Computed values

zinc silicon phosphide (ZnSiP$_2$) [P-4m2]
functional: DFT (r2SCAN)
ε$_{elec}$ from r2SCAN: 9.39
expt.: ZnSiP2 (I-42d): electronic permittivity = 9.4 (in the basal plane)

SiOS [Pnma]
functional: an optimally tuned hybrid (PBE-based)
theoretical E$_g$^dir − E$_g$ (optimally tuned hybrid): 0.60 eV
tuned percentage of short-range HF exchange: 40.0 %
spread Ω of the Wannier function used in the optimal tuning: 1.70 Å²

TlLa$_3$O$_6$ [Ia-3]
functional: the study of doping limits (r2SCAN, against HSE06's band edges)
p-type doping limit above the VBM: 1.35 eV
depth of the n-type pinning level below the bottom of the conduction band: 0.66 eV
min(n-type doping limit below CBM, p-type doping limit above VBM): 0.66 eV

Cs$_3$Bi$_2$Ta$_3$O$_{12}$ [C2/m]
functional: r2SCAN+rVV10
bulk elastic modulus: 50 GPa

YHfNi2 [Amm2], (111) surface, no spin
functional: DFT (r2SCAN)
specific surface energy: 1.39 J m⁻²

Ga$_5$O$_6$N(10-10) slab [P6$_3$mc]
functional: r2SCAN+rVV10
specific surface energy: 1.17 J m⁻²

Sm$_3$ReO$_8$(001) slab [P2$_1$/c]
functional: DFT (r2SCAN)
specific surface energy: 0.79 J m⁻²

Ni5Nb3O12 [R3], neutral O vacancy, O-rich
functional: DFT (r2SCAN)
formation enthalpy: 4.11 eV

Li$_3$Eu$_3$Te$_2$O$_{12}$ garnet
functional: DFT (r2SCAN)
theoretical band-gap energy: 0.73 eV

MgInAl$_2$AsSe$_4$ [P1]
functional: r2SCAN+rVV10
heat of formation: -0.93 eV/atom

zincblende zinc oxide
functional: r2SCAN's harmonic phonons
band-gap ZPR (fixed lattice, r2SCAN phonons): -199 meV
fixed-cell band-gap renormalisation at 300 K using r2SCAN phonons: -270 meV

cubic SrTiO3 [Pm-3m]
functional: DFT (r2SCAN)
heat of formation: -3.47 eV/atom
expt.: formation enthalpy = -1653 kJ/mol (perovskite, galvanic cell measurements)

SrTh$_{13}$RuS$_{13}$ [Cmcm]
functional: r2SCAN+rVV10
ρ$_{calc}$: 9.19 g/cm3
energy above the convex hull of competing phases: 18 meV per atom
E$_{coh}$ per atom: 6.66 eV/atom
density of states at the Fermi level: 0.59 per eV per atom

In2Nb5N6 [P-6m2]
functional: DFT (r2SCAN)
heat of formation: -0.95 eV/atom

La$_2$Zr$_4$Al$_3$C$_3$ [C2/m]
functional: DFT (r2SCAN)
heat of formation: -0.67 eV/atom

CsKAl6O4N4 [C222]
functional: r2SCAN+rVV10
net magnetization: 0.00 μ_B/atom